DFT results

| crystal | symmetry | case | experiment | functional | volume per atom [Å³/atom] |
|---|---|---|---|---|---|
| hexagonal La(OH)3 | P63/m | - | - | r²SCAN+D4 | 10 |
| LiRh2Bi6 | R-3 | - | - | r²SCAN+D4 | 26 |
| vanadium(III) fluoride | P42/mnm | - | VF3 (R-3c): volume 12.95 Å³/atom (diffraction) | r²SCAN | 12 |
| ZnCo4Fe3O8 | R-3m | - | - | r²SCAN | 10 |
| KPb2ReO6 | P21/m | - | - | r²SCAN | 21 |
| K4Al3Si3O12Cl sodalite | - | - | - | r²SCAN | 17 |
| TlP6Cl | P1 | - | - | r²SCAN | 25 |
| CaPtTe | F-43m | - | - | GGA-PBE | 25 |
| potassium orthostannate | P-1 | - | volume 19.83 Å³/atom (diffraction) | GGA-PBE | 21 |
| KAgFe2Te4 | P2 | - | - | r²SCAN+rVV10 | 33 |
| KCuTiSe3 | Cmcm | - | - | GGA-PBE | 23 |
| Ba4Ac2GeTe5 | P-3m1 | - | - | r²SCAN+rVV10 | 41 |
| K2NiO2 | Immm | - | K2NiO2 (I4/mmm): volume 20.06 Å³/atom (diffraction) | r²SCAN+rVV10 | 14 |
| La3ScO6 | R-3 | - | - | HSE | 16 |
| L10-ordered MnIr | - | - | volume 13.53 Å³/atom (diffraction) | GGA-PBE | 13 |
| NaEuAlNbO6 | Cm | - | - | r²SCAN | 11 |
| Na2NbF6 | P42/mnm | - | volume 14.51 Å³/atom (diffraction) | r²SCAN | 14 |
| CsTlSnBr6 | F-43m | - | - | HSEsol | 33 |
| ordered Rb1.5Na0.5BeF4 | P-3m1 | - | volume 15.75 Å³/atom (diffraction) | r²SCAN | 15 |
| Tl3ScF6 | Cc | - | - | r²SCAN | 18 |
| LiV3O6 | R3 | - | - | r²SCAN | 10 |
| inverse Heusler Ti2MnAl | - | - | - | GGA-PBEsol | 14 |
| KAuTe2 | C2/m | - | - | HSEsol | 36 |
| CaCeF6 | Amm2 | no spin | - | r²SCAN | 13 |